r2SCAN meta-GGA run on Cu3NO3Se (R3c) finished: V/N = 12.9 Å3/atom
r2SCAN meta-GGA run on Sn4Mo3ReW4 (Amm2), +0.75% isotropic strain within the (100) plane finished: V/N = 18.7 Å3/atom
DFT (PBEsol) run on Ga7P4Sb3 (R3m) finished: V/N = 23.6 Å3/atom
r2SCAN+D3(BJ) run on CS2 (P42/mnm) finished: V/N = 26.9 Å3/atom
DFT (PBEsol) run on NbNiO3 (R-3c) finished: V/N = 10.8 Å3/atom
rVV10 run on W3NbSe7Te (P3m1) finished: V/N = 22.3 Å3/atom
HSE06 hybrid DFT run on BiSnGa (I4mm) finished: V/N = 25.6 Å3/atom
DFT (PBEsol) run on Co5Zr (F-43m), under uniaxial strain of -1.2% in the [111] direction finished: V/N = 12.0 Å3/atom
EAM (force field) run on Cu3Co4Fe (Pmmm) finished: V/N = 11.4 Å3/atom
PBEsol+D3(BJ) run on Ga2AlP2As (I4/mmm) finished: V/N = 16.6 Å3/atom
r2SCAN meta-GGA run on Pd3Pt3Zr2 (Pmmm) finished: V/N = 16.1 Å3/atom
r2SCAN meta-GGA run on Pb3Sn2Se5 (I4/mmm) finished: V/N = 28.6 Å3/atom
PET-OMat-S (machine-learned potential) run on Fe2YC2 (I4/mmm) finished: V/N = 11.3 Å3/atom
PET-OMAD-S (machine-learned potential) run on Mg2CuScS4 (Amm2) finished: V/N = 21.5 Å3/atom
r2SCAN+D4 run on delafossite CuLaO2, +1.6% isotropic strain within the (10-10) plane finished: V/N = 18.3 Å3/atom; vs measured: unstrained CuLaO2 (R-3m): volume 18.10 Å³/atom (diffraction)
DFT (PBEsol) run on TaMoNiAl9 (R3) finished: V/N = 15.0 Å3/atom
MACE-MPA-0 (machine-learned potential) run on IrCoTa2Ge2 (Pmc21) finished: V/N = 14.8 Å3/atom
r2SCAN meta-GGA run on cubic double perovskite ZnUBa2O6 finished: V/N = 14.8 Å3/atom
rev-vdW-DF2 run on Mo3PtS7Te (Pm), +1.2% uniaxial strain along [100] finished: V/N = 19.9 Å3/atom
rVV10 run on Ga4Mn (Im-3m) (remark: not the ground state) finished: V/N = 17.9 Å3/atom
PET-MAD-S 1.6 (machine-learned potential) run on Mg2ZnHgTe4 (Pmm2) finished: V/N = 32.7 Å3/atom
r2SCAN meta-GGA run on Al9PdAg5 (R3), +1.2% isotropic strain within the (10-10) plane finished: V/N = 17.5 Å3/atom
r2SCAN meta-GGA run on Ru2CeP2 (I4/mmm) finished: V/N = 16.0 Å3/atom
PET-OMat-S (machine-learned potential) run on Pd9Co2Mn (P4/mmm) finished: V/N = 14.6 Å3/atom
PET-MAD-S 1.6+D3(BJ) (machine-learned potential) run on thiourea (CH4N2S) (Pnma) finished: V/N = 10.5 Å3/atom; vs measured: volume 11.27 Å³/atom (diffraction)
PET-OMAD-S (machine-learned potential) run on AgNa5As2S8 (Pm), under uniaxial strain of +1.5% in the [010] direction finished: V/N = 25.6 Å3/atom
HSE06 hybrid DFT run on Ni2CuSn (Fm-3m), +1% uniaxial strain along [110] finished: V/N = 13.0 Å3/atom; vs measured: unstrained Ni2CuSn (Fm-3m): volume 13.05 Å³/atom (diffraction)
DFT (PBEsol) run on SnCd2Pb2S5 (I4mm), +1% isotropic strain within the (110) plane finished: V/N = 23.5 Å3/atom
DFT (PBEsol) run on Ag5Ni3 (Cmmm), ferromagnetic (100) sheets with alternating magnetization finished: V/N = 14.3 Å3/atom
DFT (PBEsol) run on AuNiCr2 (P4/mmm) finished: V/N = 12.8 Å3/atom
DFT (PBEsol) run on WMoRuCu (Pmm2), at 7.5 GPa finished: V/N = 13.6 Å3/atom
DFT (PBEsol) run on Co3FeB4 (Pm), under uniaxial strain of -0.75% in the [010] direction finished: V/N = 7.5 Å3/atom